Compound  Space group  System  Functional  Remark  Volume per atom [Å³ per atom]  experiment
Nb3AsP2  Cm  Cm order with 42% unlike pairs  PBEsol  -  16.1  -
orthorhombic In₂TeS  Ima2, #46  ε_[100] = -1%, uniaxial  PBEsol  -  27.5  -
B1 FeO  -  (111) in-plane biaxial strain of +1.6%  MACE-MPA-0 (machine-learned potential)  -  11.3  unstrained FeO (Fm-3m): volume 10.12 Å³/atom (298 K, diffraction)
ScGe2SbS5  P3m1  -  rev-vdW-DF2  -  21.4  -
orthorhombic LiNO₂  Imm2, #44  -  PBEsol  -  10.1  -
CuBiNb2O6  Pmm2  -  PBE  -  12.7  -
rhombohedral MgPbSSe  R3m, #160  under 6 GPa  RPBE  -  26.3  -
rhombohedral NaSnTeSe  R3m, #160  under 8 GPa  MACE-MPA-0 (machine-learned potential)  -  24.2  -
Ta2VSi6  C222  +3% biaxial strain in the (001) plane  SevenNet-l3i5 (machine-learned potential)  -  14.7  -
CaSrO2  P4/mmm  -  PBEsol  -  15.4  -
NbSi3C2Ge2  Amm2  -  PET-MAD-S 1.6 (machine-learned potential)  doubtful: it relaxed to a cell whose proportions differ from the given one's by over 8%  15.7  -
rhombohedral CaSrNCl  R3m, #160  (0001) in-plane biaxial strain of +2.4%  PBE  -  22.1  -
WMoS2Se2  P3m1  -0.75% biaxial strain in the (0001) plane  PET-MAD-S 1.6+D3(BJ) (machine-learned potential)  -  19.0  -
rhombohedral Mg₂Ag₂CO  R3m, #160  -  SevenNet-0 (machine-learned potential)  -  15.8  -
tetragonal TaSbSe₅  I4mm, #107  -  MACE-MPA-0 (machine-learned potential)  -  47.3  -
monoclinic Te₂P₂O₉  Cc, #9  ε_[100] = +1.5%, uniaxial  PBEsol  -  13.3  unstrained Te2P2O9 (Cc): volume 13.21 Å³/atom (298 K, diffraction)
Cs2AgMnF6  Fm-3m  -  MACE-MPA-0 (machine-learned potential)  -  18.2  -
trigonal Mo₂W₃HfN₆  P-3m1, #164  under 8 GPa  LDA  -  9.8  -
monoclinic SnSi₃O₈  C2, #5  -  MACE-MPA-0+D3(BJ) (machine-learned potential)  -  15.1  -
cubic NbZrF₆  Fm-3m, #225  (001) in-plane biaxial strain of -3%  PET-OMat-S (machine-learned potential)  -  18.2  -
CuPt-ordered In₂PAs  -  (0001) in-plane biaxial strain of +2%  GFN1-xTB (tight binding)  -  27.8  -
hexagonal GaScO₃  P6₃/mmc, #194  (0001) in-plane biaxial strain of +2%  PBE  -  11.7  -
rhombohedral Mo₄W₃  R-3m, #166  -  PBEsol  -  15.9  -
RhPt  R-3m  +1.6% biaxial strain in the (0001) plane  PBE  -  15.2  -